Computed values

VASP (PBEsol) gives gallium-doped silicon grown at 1100 °C with a dopant concentration of 10^17.5 cm⁻³ a common logarithm of the number of holes per cubic centimeter of 17.45, an acceptor level E_A of 0.0362 eV and a decimal logarithm of the compensation charge density in cm⁻³ of 12.24.
r2SCAN+rVV10 predicts that Li₂CdGeSe₄ (space group I4̄) has a formation energy per atom of -0.86 eV per atom.
r2SCAN predicts that U₃Fe₄Ge₄ (space group Immm) has a volume per atom of 17.7 Å3/atom.
r2SCAN gives BaZn2 (space group Imma) a volume per atom of 25.7 Å3/atom.
VASP (PBEsol with hybrid band edges) predicts that ZnTe doped with phosphorus (10^20.3 cm⁻³) and beryllium (10^20.5 cm⁻³) at a growth temperature of 1000 °C and an anion share of 0.4 has a common logarithm of the number of holes per cubic centimeter of 20.18, a decimal logarithm of the compensation charge density in cm⁻³ of 19.6 and a supersaturation in energy terms of 0.534 eV.
r2SCAN gives RaPdAs (210) (space group P2₁3) a specific surface energy of 0.60 J/m^2.
r2SCAN gives NaVO₃·H₂O (space group P2₁) a net magnetization of 0.00 μB/atom.
r2SCAN predicts that Ba₂AuScO₆ (space group Fm3̄m) has a crystallographic density D_x of 7.41 g/cm^3, a decomposition energy ΔE_d (compound minus competing phases) of 1 meV per atom and an E_coh of 5.17 eV per atom.
r2SCAN predicts that orthorhombic MgSiN₂ (space group Pna2₁) has a volume per atom of 10.6 Å3/atom.
r2SCAN+rVV10 predicts that LiCd₂InTe₄ (space group I4̄2m) has a formation energy per atom of -0.63 eV per atom.
r2SCAN predicts that ThCr2Si2-type BaPd₂As₂ (101) has a specific surface energy of 0.64 J/m^2.
HSE (33% exact exchange) defect energies in mass action predicts that sodium-doped CuI with a dopant concentration of 10^16.5 cm⁻³, grown at 190 °C and anion share 0.75 has a common logarithm of the number of holes per cubic centimeter of 19.84, a log10 dopant solubility [cm^-3] of 12.00 and a supersaturation in energy terms of 0.414 eV.
PBEsol gives LaNiGa₂ (space group Cmcm) a net magnetization of 0.00 μB/atom.
PBE predicts that Y2Co (space group I4/mcm) has a formation energy per atom of -0.09 eV per atom.
HSE06 gives K4NO4(NO3) (space group Cm) a computed direct gap E_g^dir of 2.62 eV.
r2SCAN+rVV10 gives Zr₂Au (space group I4/mmm) a volume per atom of 20.9 Å3/atom. In experiments on it, the volume is 20.52 Å³/atom (diffraction).
r2SCAN+rVV10 predicts that the (11-26) surface of BiIO6 (space group R3) has a semilocal ionization energy of 8.55 eV and a χ (semilocal DFT) of 6.97 eV.
r2SCAN gives DyPtSn (space group P6̄2m) (remark: 4f moments left out) a net magnetization of 0.00 μB/atom.
PBE surface energies in the Wulff construction gives CuPd (B2) at Pd richness 1 a percentage of {100} facets of 8.92 % and an area fraction of the dominant facets of 66.4 %.
r2SCAN predicts that Re₃Pd (space group P6₃/mmc) (spin-unpolarized) has a volume per atom of 14.6 Å3/atom.
r2SCAN gives Be4P6N12S (space group P1) a net magnetization of 0.00 μB/atom.
PBE gives AcIr₃Cu₂ (space group P6/mmm) a computed band-gap energy of 0.00 eV.
r2SCAN gives NdNi₂Sn₂ (space group P4/nmm) a volume per atom of 19.7 Å3/atom. Experiment gives NdNi2Sn2 (I4/mmm) a volume of 19.69 Å³/atom (diffraction).
G0W0 from r2SCAN gives MgSeO₃ (space group R3̄) a computed G₀W₀ gap of 6.82 eV.